First-principles data

barium calcium rhodium oxide BaCa2RhO5 in Immm by r²SCAN (remark: without LO-TO splitting) => maximum zone-center phonon frequency (no LO-TO splitting) 744 cm-1
barium lanthanum oxide Ba3La4O9 in R3 by HSE (remark: without LO-TO splitting) => maximum zone-center phonon frequency (no LO-TO splitting) 600 cm-1
CuGeO3 in P21/c by r2SCAN+U (remark: without LO-TO splitting) => maximum zone-center phonon frequency (no LO-TO splitting) 782 cm-1; vs experimental value: CuGeO3 (orthorhombic, non-dimerized, Pmma): highest zone-centre phonon 890.9 cm⁻¹ (single crystal, inelastic neutron scattering)
ZB InP by r2SCANh (remark: without LO-TO splitting) => maximum zone-center phonon frequency (no LO-TO splitting) 300 cm-1; vs experimental value: highest zone-centre phonon 302 cm⁻¹ (zinc blende, confocal micro-Raman)
barium dysprosium sulfide BaDy2S4 in I4_1/amd by HSE (remark: without LO-TO splitting) => maximum zone-center phonon frequency (no LO-TO splitting) 310 cm-1
potassium telluride K2Te in Fm-3m by r2SCAN+rVV10 (remark: without LO-TO splitting) => maximum zone-center phonon frequency (no LO-TO splitting) 115 cm-1
CaFe2O4-type BaDy2O4 by PBE0 (remark: without LO-TO splitting) => maximum zone-center phonon frequency (no LO-TO splitting) 582 cm-1
monoclinic LaTaO4 in P2_1/c by HSE (remark: without LO-TO splitting) => maximum zone-center phonon frequency (no LO-TO splitting) 880 cm-1; vs experimental value: highest zone-centre phonon 832 cm⁻¹ (polycrystal, 97.5% dense, infrared reflectivity fit)
Ca2CoSi2O7 in P-42_1m by r2SCAN+U (remark: without LO-TO splitting) => maximum zone-center phonon frequency (no LO-TO splitting) 1028 cm-1
Zr3SnO8 in P-43m by r²SCAN (remark: without LO-TO splitting) => maximum zone-center phonon frequency (no LO-TO splitting) 726 cm-1
strontium zinc oxide SrZnO2 in Pmc2_1 by HSE (remark: without LO-TO splitting) => maximum zone-center phonon frequency (no LO-TO splitting) 605 cm-1
InI7 in P-1 by r2SCAN+rVV10 (remark: without LO-TO splitting) => maximum zone-center phonon frequency (no LO-TO splitting) 163 cm-1